{"compound": "Cs₂AuTaS₄", "space_group": "Fddd, no. 70", "method": "HSEsol", "computed direct gap Eg^dir [eV]": 3.35, "computed SOC-corrected band gap [eV]": 3.07, "density [g cm⁻³]": 5.06, "decomposition energy ΔEd (compound minus competing phases) [meV atom⁻¹]": -4}
{"compound": "TeO₂", "space_group": "P4̄2₁m, no. 113", "method": "DFT-HSE06", "computed direct gap Eg^dir [eV]": 4.90, "expt.": "TeO2 (alpha-TeO2 (paratellurite), P41212): smallest direct gap = 3.79 eV (powder, diffuse reflectance spectroscopy)"}
{"compound": "Li₂AgNbO₄", "space_group": "Cmcm, no. 63", "method": "DFT-r2SCAN", "computed direct gap Eg^dir [eV]": 3.28}
{"compound": "RhAsSe", "space_group": "Pca2₁, no. 29", "method": "DFT-HSE06", "computed direct gap Eg^dir [eV]": 2.01}